With PBE, we obtain for a (010)-oriented film of CuCoSi₂ (roughly 12 angstroms thick, using the ordered phase's crystallographic axes) an E_vac − EF of 3.99 eV.

With PBE, we obtain for the ζ-Nb₄C₃(112̄0) surface (4.7-Å-thick slab) an E_vac − EF of 3.70 eV.

Calculations on a sheet of PbCdTe2 (P63mc) (2 layers) with rVV10 (remark: doubtful) yield an E_vac − EF of 3.05 eV.

With PBEsol, we obtain for the (100) surface of YPtGa3 (I-4m2) (8.1 Å film) an E_vac − EF of 4.17 eV.

Calculations on an isolated sheet of VSe₂ (P3̄m1) (4 layers thick) with HSE03 (remark: not the ground state; doubtful: this k-mesh is coarse for a metal) yield an E_vac − EF of 5.25 eV. When VSe2 (P-3m1) is measured, the work function is 5 eV (film, 1 layer, 300 K, synchrotron photoemission).

Calculations on the β-Sn(100) surface (17.8-Å-thick slab) with LDA yield an E_vac − EF of 4.40 eV. Experiment gives the (100) surface of Sn (I41/amd) a work function of 4.4 eV ((100) face).

With r2SCAN, we obtain for the monoclinic TiO(100) surface (7.9-Å-thick slab) an E_vac − EF of 3.27 eV. Experiment gives TiO (phase not stated) a work function of 4.7 eV (photoemission spectroscopy).

Calculations on the GaSe(112̄0) surface (P6₃/mmc) (9.6-Å-thick slab) with PBEsol yield an E_vac − EF of 5.08 eV. When GaSe (P-6m2) is measured, the work function is 5.2 eV (ultraviolet photoemission in ultrahigh vacuum).

Calculations on the delafossite CoPdO₂(101̄0) surface (R3̄m) (5.8-Å-thick slab) with r2SCAN yield an E_vac − EF of 5.11 eV. Measurements on CoPdO2 (R-3m) find a work function of 7.8 eV (single crystal, (0001) face, scanning tunnelling microscopy).

Calculations on the ordered Hf₀.₅Zr₀.₅N(112̄0) surface (P6̄m2) (9.5-Å-thick slab) with PBEsol yield an E_vac − EF of 3.78 eV.

Calculations on a P substitutional on Se (PSe) (next to 3 Sb) in a sheet of Bi₂Sb₄Se₆Te₃ (1 out of 12) with LDA yield an E_vac − EF of 5.82 eV.

With vdW-DF2, we obtain for a sheet of VSn2PtS8 (P2) (2 layers) (remark: doubtful: the cells may differ in a second way, such as a distortion that only some of them made, so their differences needn't come from the stated change) an E_vac − EF of 6.19 eV.

With PBEsol, we obtain for a (100)-oriented film of InSb (thickness ≈ 12 Å, N substituted for the outermost Sb) an E_vac − EF of 4.91 eV.

Calculations on the (100) surface of Mo2CSi (Pmn21) (6.0 Å film) with LDA yield an E_vac − EF of 4.82 eV.

With PBEsol, we obtain for a (100) film of W2Mo3 (about 13 Å thick ({211} on the underlying cubic axes), with Nb for the outermost Mo) an E_vac − EF of 3.75 eV.

With r2SCAN, we obtain for the WThB₄(010) surface (Cmmm) (9.6-Å-thick slab) an E_vac − EF of 3.11 eV.

With PBE, we obtain for the NbGaSi₂(001) surface (P2₁) (15.0-Å-thick slab) an E_vac − EF of 4.60 eV.

With AM05, we obtain for a (110) film of NiAl (about 12 Å thick) an E_vac − EF of 4.78 eV.

Calculations on the CdSiBi₂(110) surface (I4̄2d) (6.9-Å-thick slab) with PBEsol yield an E_vac − EF of 4.35 eV.

With PBE, we obtain for the (100) surface of TaTe4 (P4/mcc) (6.6 Å film) an E_vac − EF of 4.77 eV.

With PBEsol, we obtain for the γ-AlTi(110) surface (8.0-Å-thick slab) an E_vac − EF of 4.11 eV.

With PBEsol, we obtain for the PdPtGe₂(100) surface (Pmn2₁) (5.5-Å-thick slab) an E_vac − EF of 4.64 eV.

Calculations on the ordered LiTa₀.₅Nb₀.₅N₂(010) surface (C2/m) (4.6-Å-thick slab) with LDA yield an E_vac − EF of 4.50 eV.

Calculations on the (110) surface of CsCl-type RuSi (Pm-3m) (8.2 Å film) with PBEsol yield an E_vac − EF of 4.99 eV.

With PBE, we obtain for the Fe₄Cr(100) surface (C2/m) (11.4-Å-thick slab) (remark: doubtful) an E_vac − EF of 3.70 eV.

Calculations on the (11-20) surface of Si3C (R3m) (9.9 Å film) with PBEsol yield an E_vac − EF of 4.74 eV.

Calculations on the PtSeTe(010) surface (Cm) (5.9-Å-thick slab) with rev-vdW-DF2 yield an E_vac − EF of 5.25 eV.

Calculations on the Ga₂PtFe(110) surface (P4/mmm) (8.4-Å-thick slab) with PW91 (remark: doubtful) yield an E_vac − EF of 4.78 eV.

Calculations on the ordered InP₀.₅As₀.₅(112̄0) surface (R3̄m) (3.9-Å-thick slab) with MS2 yield an E_vac − EF of 4.63 eV.

Calculations on the ordered Hf₀.₅Zr₀.₅(112̄0) surface (P6̄m2) (4.8-Å-thick slab) with PBEsol yield an E_vac − EF of 3.36 eV.

Calculations on the (001) surface of rock-salt AlAs (Fm-3m) (15.9 Å film) with r2SCAN yield an E_vac − EF of 4.82 eV.

Calculations on the Ni₂Pd(101̄0) surface (P3̄m1) (4.6-Å-thick slab) with r2SCAN yield an E_vac − EF of 4.71 eV.